Calculated properties

r2SCAN meta-GGA gives Ga2In4Mg3 (C2/c) an average volume per atom of 22.5 Å^3/atom.
r2SCAN meta-GGA predicts that Mn3Mo2Si (P63/mmc) has an average volume per atom of 13.0 Å^3/atom.
r2SCAN meta-GGA gives In2IrMg6 (P-62m) an average volume per atom of 20.6 Å^3/atom.
r2SCAN meta-GGA predicts that NiSb2Y (P4/nmm) has an average volume per atom of 22.3 Å^3/atom.
r2SCAN meta-GGA predicts that Pd6Sb4Y (P-6m2) has an average volume per atom of 19.5 Å^3/atom.
r2SCAN meta-GGA predicts that B2RhTa2 (P4/mbm) has an average volume per atom of 11.8 Å^3/atom.
r2SCAN meta-GGA gives full-Heusler GeRu2V an average volume per atom of 13.4 Å^3/atom.
r2SCAN meta-GGA predicts that Sr2Nb2O5N (P4/mmm) has an average volume per atom of 13.2 Å^3/atom.
r2SCAN meta-GGA predicts that MnZn3 (P63/mmc) has an average volume per atom of 13.9 Å^3/atom. When MnZn3 (Pm-3m) is measured, the volume is 14.38 Å³/atom (diffraction).
r2SCAN meta-GGA predicts that Bi2Ca8Rh (C2/m) has an average volume per atom of 32.3 Å^3/atom.
r2SCAN meta-GGA predicts that Ru4Ta3V (Pmmm) has an average volume per atom of 15.3 Å^3/atom.
r2SCAN meta-GGA gives AgAl2Ga3 (C2/m) an average volume per atom of 17.4 Å^3/atom.